Crystal & Symmetry & System & Functional & Remark & Result & lab value \\
\hline
AuCu3-type Bi$_3$La & - & - & PET-OMAD-S (machine-learned potential) & without LO-TO splitting & ω$_{max}$(Γ) 98 cm^-1 & - \\
antifluorite rubidium sulfide & - & +1.6% (001) biaxial strain & DFT (PBEsol) & - & atomic volume 38.0 A^3/atom & unstrained Rb2S (Fm-3m): volume 37.31 Å³/atom (diffraction) \\
AuGeSc & P6$_3$mc & under an applied pressure of 2.5 GPa & DFT (PBEsol) & - & computed VBM–CBM gap 0.00 eV & - \\
Al$_2$InP$_3$ & P3m1 & - & PBEsol+D3(BJ) & - & average electron effective mass 0.34 m0 & - \\